Calculated properties

Task: estimate the vdW-DF result for InRhF6 (C2/m).
Answer: calculated widest DOS gap near the Fermi level E_F 1.629 eV and calculated energy gap between occupied and unoccupied states 1.629 eV

Q: What does RS-DDH give for the Se_Ni defect in Ni2SiO4 (nickel orthosilicate) (Fd-3m) (1/8 substitution)?
A: The calculated widest DOS gap near the Fermi level E_F is 2.659 eV, the calculated energy gap between occupied and unoccupied states is 2.659 eV, the total magnetic moment per cell is 14 μB and the largest local magnetic moment (spin contribution) is 1.722 μB.

Q: What does DFT (LDA) give for a neutral Y vacancy in YGaGe (P3m1) (24-atom cell, from the pure elements) (remark: doubtful: it includes the strain energy of another functional's geometry)?
A: The defect formation enthalpy ΔH_f is 3.3 eV.

Task: estimate the HISS result for In3Se4 (R-3m).
Answer: N(E) within ~0.2 eV of E_F 0.135 states/eV per atom

Q: What does DFT-PBEsol give for Mg3Ti5BiO15 (P1) (far pair)?
A: The calculated energy gap between occupied and unoccupied states is 0.778 eV.

Q: What does rSCAN give for a sheet of PbSnTe2 (Amm2) (3 layers) (remark: doubtful)?
A: The E_vac − E_CBM is 3.3 eV.

Q: What does PET-OMat-S (machine-learned potential) give for V5Mo2 (C2/m) (remark: without LO-TO splitting)?
A: The top zone-centre optical mode is 264 cm^-1.

Q: What does PET-MAD-S 1.6 (machine-learned potential) give for the (110) surface of BaCd (Pm-3m) (11.7 Å thick film)?
A: The E_surf is 0.4 J m-2.

Experimentally, bulk AgCuS (room-temperature orthorhombic (beta), Cmc21) has a band gap of 0.9 eV (optical diffuse reflectance).
Task: estimate the DFT-r2SCAN result for the (100) surface of AgCuS (silver copper sulfide) (Pnma) (15.9 Å thick film).
Answer: calculated band gap 0.4 eV

Task: estimate the PBEsol+SOC result for Li substituting for Ga in wolframite-type GaTaO4 (P2/c) (1 in 4).
Answer: total magnetic moment per cell 1.999 μB, largest local magnetic moment (spin contribution) 0.258 μB and magnitude of the largest atomic orbital magnetic moment 0.003 μB

Q: What does DFT (LDA) give for MgRuRhSi (F-43m) (remark: doubtful: it includes the strain energy of another functional's geometry)?
A: The formation energy from the elements is -0.6 eV per atom.

Task: estimate the sX-LDA result for the (100) surface of In4GaAs4Sb (I-4m2) (8.6 Å thick film).
Answer: calculated band gap 0.9 eV

Task: estimate the PBEsol+DMFT result for Mg2MnO3 (Immm).
Answer: long-time d-shell moment in the paramagnet (maximum over sites) 4.833 μB and largest instantaneous d-shell magnetic moment 4.850 μB

Q: What does DFT-PBEsol give for In6As5P (P31m)?
A: The V/N is 28 Å3/atom.

Q: What does DFT-r2SCAN give for the (100) surface of Sr2NiO3Cl (P4/nmm) (3.8 Å thick film)?
A: The N(E) within ~0.2 eV of E_F is 0.359 states/eV per atom, the spin polarization near E_F is 25.13 % and the largest local magnetic moment (spin contribution) is 0.899 μB.

Q: What does DFT-r2SCAN give for Ag substituting for Zn in Au7Zn (Fm-3m) (1 in 4)?
A: The lattice parameter a is 8.203 Å, the doped-site bond distance d_avg, averaged over the 12 nearest neighbours is 2.935 Å and the relative change in volume per atom is 0.589 %.

Task: estimate the DFT-PBEsol result for the (101) surface of Ti4RhCo (P4/mmm) (11.4 Å thick film) (remark: doubtful: the cell isn't fully relaxed).
Answer: N(E) within ~0.2 eV of E_F 0.932 states/eV per atom and largest local magnetic moment (spin contribution) 0.000 μB

Q: What does r2SCAN+rVV10 give for the Al_Zn defect in MnZnTi2O6 (R3) (1/4 substitution) (remark: doubtful: the run may have ended in a false, metastable or unconverged electronic or spin state)?
A: The total magnetic moment per cell is 21 μB.

Q: What does DFT-r2SCAN give for the Ni_W defect in delta-tungsten mononitride (1/18 substitution)?
A: The N(E) within ~0.4 eV of E_F is 0.427 states/eV per atom.

Q: What does HISS give for a (11-20)-oriented film of RhCo3Pt (thickness ≈ 8 Å)?
A: The magnetic moment is 1.6 μB/atom.

Task: estimate the DFT-HSE06 result for the (001) surface of Sr2LaF8 (Immm) (18.2 Å thick film) (remark: doubtful: it includes the strain energy of another functional's geometry).
Answer: E_surf 0.6 J m-2

Task: estimate the DFT-PBEsol result for the (10-10) surface of Ti2Al (P6_3/mmc) (15.6 Å thick film).
Answer: E_surf 2.4 J m-2

Q: What does PBEsol+DMFT give for the Vac_O (q = 0) defect in Fe2Zn2OTe3 (P222_1) (supercell size: 32 atoms)?
A: The long-time d-shell moment in the paramagnet (maximum over sites) is 2.364 μB and the largest instantaneous d-shell magnetic moment is 2.628 μB.

Q: What does DFT-PBEsol give for ordered Ga0.8Al0.2As (Cm)?
A: The V/N is 23 Å3/atom.